First-principles data

DFT (r2SCAN) predicts that trigonal CaI2 (P-3m1) has a heat of formation of -1.9 eV/atom. Measurements on it find a formation enthalpy of -535.1 kJ/mol (298 K).

r2SCAN0 gives orthorhombic RbPSe6 (Pca21) a heat of formation of -0.4 eV/atom.

OFR2 predicts that Heusler Ru2MnGa has a spin contribution to the Mn magnetic moment of 2.49 Bohr magnetons.

MS2 predicts that hcp Tl has a longitudinal velocity of sound of 1.98 km/s, a shear wave velocity of 0.750 km/s and a Debye temp. of 80.7 K. Experimentally, it has a longitudinal speed of sound of 1630 m/s (293 K), a transverse speed of sound of 0.48 km/s and a Debye temperature of 90 K (from measurements near half the Debye temperature).

hybrid DFT (HSE06) gives Ag2In2GeSe6 (Cc) a V/N of 27 Å3/atom. In experiments on it, the volume is 25.76 Å³/atom (diffraction).

HSEsol gives wolframite-type MnMoO4 (P2/c) a V/N of 11 Å3/atom. Experimentally, MnMoO4 (C2/m) has a volume of 14.23 Å³/atom (diffraction).

AM05 predicts that monoclinic InSb2Se4Br (C2/m) has a heat of formation of -0.4 eV/atom.

DFT (r2SCAN) gives orthorhombic In4Se3 (Pnnm) an a-axis lattice constant of 12.478 Å, a unit cell dimension b of 15.613 Å and a c of 4.106 Å. Measurements on it find a = 15.29, b = 12.307, c = 4.081 Å (orthorhombic layered, powder XRD, on the paper's own axes).